With PET-OMat-S (machine-learned potential), we obtain for Cu2AuAl (Fm-3m) a V/N of 14 Å^3/atom.

Calculations on TiO2 (anatase) with CHGNet 0.3.0 (machine-learned potential) yield a V/N of 12 Å^3/atom. As measured, TiO2 (I41/amd) has a volume of 12.01 Å³/atom (diffraction).

Calculations on Y2Al3N5 (R-3m) with PET-OMat-S+D3(BJ) (machine-learned potential) yield a V/N of 11 Å^3/atom.

With GFN1-xTB (tight binding), we obtain for Ga2InP3 (P3m1) (-1.5% biaxial strain in the (0001) plane) a V/N of 23 Å^3/atom.

Calculations on cuprite Cu2O (+3% equibiaxial strain in (001)) with PET-OMAD-S+D3(BJ) (machine-learned potential) yield a V/N of 12 Å^3/atom. As measured, unstrained Cu2O (Pn-3m) has a volume of 12.97 Å³/atom (diffraction).

Calculations on Ti2SiPb (P-6m2) (-0.5% equibiaxial strain in (0001)) with PBEsol yield a V/N of 19 Å^3/atom.

With PBEsol, we obtain for Ta2O5 (I4/mmm) a V/N of 19 Å^3/atom. As measured, Ta2O5 (Pmmm) has a volume of 12.73 Å³/atom (diffraction).

Calculations on LaFe2P2 (I4/mmm) with PBEsol yield a V/N of 15 Å^3/atom.

With PBE, we obtain for ordered W0.75Mo0.25B2 (P3m1) ([0001] axis strained uniaxially by -0.8%) a V/N of 9 Å^3/atom.

Calculations on WGeSi (I4mm) with PBE yield a V/N of 15 Å^3/atom.

Calculations on MgSnO3 (I4/mcm) with PBEsol yield a V/N of 12 Å^3/atom.

Calculations on V2NbMoO8 (Cmmm) (-1% equibiaxial strain in (100)) with PET-OMat-S (machine-learned potential) (remark: doubtful: it relaxed to a cell whose proportions differ from the given one's by over 8%) yield a V/N of 11 Å^3/atom.